First-principles data

ZrGeO4 [I41/amd], (110) surface, 4.7 Å film by HSE06 hybrid DFT → theoretical smallest direct gap 5.120 eV
Sr6SeTe5 [C2/m, no. 12], (010) surface, 20.8 Å film by HSE06 hybrid DFT → theoretical smallest direct gap 2.216 eV
TiZrHf2Se8 [C2/m, no. 12], 2D sheet, 3 layers by HSE12s → theoretical smallest direct gap 0.793 eV
In2GaP2Sb [Cm], (010) surface, 8.4 Å film by HSE06 hybrid DFT → theoretical smallest direct gap 1.775 eV
AlInAsSb [Pmn21, no. 31], (100) surface, 19.5 Å film by SG4 → theoretical smallest direct gap 0.841 eV
KBr2 [C2/m], (010) surface, 4.9 Å film by HSE06 hybrid DFT → theoretical smallest direct gap 3.523 eV
scheelite-type ReNaO4, (101) surface, 9.8 Å film by HSE06@PBE → theoretical smallest direct gap 5.427 eV
InP, (110) surface, 6.2 Å film by HSE06 hybrid DFT → theoretical smallest direct gap 1.724 eV [experimental value: bulk InP (F-43m): band gap 1.34 eV (298 K)]
Cs2PdS2 [Immm] by DFT (PBEsol) → theoretical smallest direct gap 1.446 eV
SrCO3 [Ama2, no. 40] by r2SCAN meta-GGA → theoretical smallest direct gap 5.545 eV
SnBaO3 [R-3, no. 148], (11-20) surface, 5.7 Å film by r2SCAN meta-GGA → theoretical smallest direct gap 3.127 eV [experimental value: bulk SnBaO3 (Pm-3m): smallest direct gap 3.5 eV (single crystal, onset of direct absorption, approximate, ellipsometry)]
Pd2S3 [Pmmn], sheet, 2 layers by HSE06+D3 → theoretical smallest direct gap 1.464 eV
Sn2Ge3Te5 [Cm, no. 8], (010) surface, 8.5 Å film by vdW-DF-cx → theoretical smallest direct gap 0.606 eV
MoTe2 [P-6m2] by HSE06 hybrid DFT → theoretical smallest direct gap 1.371 eV, hole mass (harmonic mean over directions) 1.546 m_e [experimental value: MoTe2 (P63/mmc): smallest direct gap 1.06 eV (roughly, as the A exciton's energy, at an unstated temperature, by spectroscopic ellipsometry, on exfoliated multilayer flakes)]
SnHgNa2Se4 [I-4, no. 82] by HSE06 hybrid DFT → theoretical smallest direct gap 1.986 eV, hole mass (harmonic mean over directions) 0.573 m_e
LaPtI [P-3m1], sheet, 1 layer by HISS → theoretical smallest direct gap 1.637 eV
chalcopyrite BeGeN2, (110) surface, 7.4 Å film by HSE12 → theoretical smallest direct gap 3.570 eV [experimental value: bulk BeGeN2 (Pmc21): band gap 4.9 eV (powder, diffuse reflectance)]
TlO4Br [Pnma], (001) surface, 7.6 Å film by HSE06 hybrid DFT → theoretical smallest direct gap 5.035 eV
cotunnite PbCl2 [Pnma, no. 62], (001) surface, 5.0 Å film by evGW0@PBEsol → theoretical smallest direct gap 5.144 eV [experimental value: bulk PbCl2 (orthorhombic, Pnma): band gap 4.88 eV (298 K)]
Zn3S2Se [P31m, no. 157], (10-10) surface, 17.3 Å film by HSE06 hybrid DFT → theoretical smallest direct gap 3.170 eV
AuLiC2 [P-6m2, no. 187] by r2SCAN meta-GGA → theoretical smallest direct gap 1.795 eV
CsKPdH4 [I-4m2], (100) surface, 9.1 Å film by HSE06 hybrid DFT → theoretical smallest direct gap 3.847 eV
Bi2RbBr7 [P-1, no. 2] by DFT-LDA → theoretical smallest direct gap 2.660 eV
Ag2BaGeS4 [I222, no. 23], (001) surface, 15.9 Å film by r2SCAN meta-GGA → theoretical smallest direct gap 1.442 eV